Benchmark for In6ReO12 (R-3)

Lattice constant a
- calculated, r2SCAN meta-GGA: 9.527 Å
- measured: 9.492 Å (single crystal, single-crystal X-ray diffraction)

Lattice constant c
- calculated, r2SCAN meta-GGA: 8.927 Å
- measured: 8.933 Å (single crystal, single-crystal X-ray diffraction)